Calculated properties

Task: estimate the r2SCAN meta-GGA result for Mo2H (C2/m).
Answer: average volume per atom 11.2 Å3/atom

Task: estimate the DFT (PBEsol) result for AlW₃Nb₂ (R-3m) (constrained to the Nb₂V₃Al lattice).
Answer: phonon-limited basal-plane resistivity at 300 K 13.08 micro-ohm cm, ρph(300 K) along c 14.16 micro-ohm cm, λep 0.295 and average distance an electron travels between collisions at 300 K 9.013 nm

Task: estimate the HSE06 hybrid DFT result for AgCuLa₂Cd₂P₄ (Cm) (constrained to the Mg₂La₂CuAgP₄ lattice).
Answer: computed Eg (direct) 0.857 eV

Q: What does mBEEF give for AlCuNiTa (F-43m)?
A: The average volume per atom is 13.2 Å3/atom.

Q: What does r²SCAN+D3(BJ) give for ZnLiH₃ (R-3c)?
A: The average high-frequency dielectric constant is 4.236, the orientationally averaged refractive index in the long-wavelength limit is 2.058 and the double refraction (ne − no) is -0.066.

Task: estimate the DFT (PBEsol) result for CsCl-type AlY.
Answer: λep 0.214 and average distance an electron travels between collisions at 300 K 11.49 nm

Q: What does DFT (PBEsol) give for SnAl₅Fe₄Mn₂ (Imm2)?
A: The ΔEf is -0.09 eV/atom.

As measured, unstrained MgO (rock-salt, Fm-3m) has a band gap of 7.8 eV (approximate).
Task: estimate the DD-RSH-CAM result for magnesium oxide (+0.75% uniaxial strain parallel to [111]).
Answer: computed E_gap 8.40 eV

Q: What does HSE06+BSE give for TlCs₃Cl₄ (I4/mmm)?
A: The lowest direct exciton binding energy is 1.210 eV, the optical gap (lowest bright exciton) is 3.761 eV and the 589 nm refractive index with excitonic contributions included is 1.874.

Q: What does r2SCAN meta-GGA give for WTiN₂ (Pmm2)?
A: The ΔEf is -1.20 eV/atom.

Task: estimate the MACE-MPA-0 (machine-learned potential) result for Ba2Rh2Si3Ge3 (C2).
Answer: bulk elastic modulus 84 GPa

Q: What does HSE06 hybrid DFT give for AgLaSrGe (F-43m)?
A: The G_VRH is 26.52 GPa, the Young's modulus (Voigt–Reuss–Hill average) is 67.22 GPa, the elastic stiffness c11 is 84.70 GPa, the elastic stiffness c12 is 29.88 GPa, the elastic stiffness c44 is 25.94 GPa and the Poisson's ratio (Voigt–Reuss–Hill average) is 0.267.

Task: estimate the HSE06 hybrid DFT result for Tl₂OsTi (F-43m).
Answer: N(E) within ~0.2 eV of EF 0.491 states/eV per atom and Fermi-surface average of vF 3.430 10⁵ m/s

Task: estimate the HSE06 hybrid DFT result for Fe₅Hf (Cmmm).
Answer: computed E_gap 0.00 eV

Task: estimate the PBEsol+D3 result for CdMg2OTe2 (C222).
Answer: N(E) within ~0.2 eV of EF 0.057 states/eV per atom

Task: estimate the HSE06 hybrid DFT result for PdAu₄La (F-43m) (remark: without LO-TO splitting).
Answer: maximum zone-center phonon frequency (no LO-TO splitting) 213 cm-1

Task: estimate the r2SCAN meta-GGA result for Cu₈Ir (I4/mmm) (+0.75% uniaxial strain parallel to [110]).
Answer: N(E) within ~0.2 eV of EF 0.434 states/eV per atom, strain energy per atom 0.192 meV/atom and uniaxial stress σ (positive in tension) 0.598 GPa

Q: What does DFT (PBEsol) give for ScLuB₂O₆ (R-3) (+1% uniaxial strain parallel to [0001])?
A: The average volume per atom is 10.6 Å3/atom.

Q: What does PBE0 give for AlIn₅P₄Sb₂ (P3m1) (-0.75% uniaxial strain parallel to [1-100]) (remark: doubtful)?
A: The computed Eg (direct) is 0.457 eV.

Q: What does HSE06 hybrid DFT give for Ga₂Au₂ScBa (P-3m1)?
A: The computed E_gap is 0.00 eV.

Task: estimate the DFT (PBEsol) result for AlGa₃N₃P (R3m).
Answer: ΔEf -0.49 eV/atom

Q: What does HISS give for CuSiPS (R3m)?
A: The computed Eg (direct) is 2.221 eV.

Measurements on Cu3SbS4 (I-42m) find a volume of 19.49 Å³/atom (diffraction).
Q: What does TM give for Cu3SbS4 (P-43m)?
A: The average volume per atom is 19.1 Å3/atom.

Q: What does SCAN+rVV10 give for NiAu3In2 (P-3m1)?
A: The ΔEf is -0.10 eV/atom.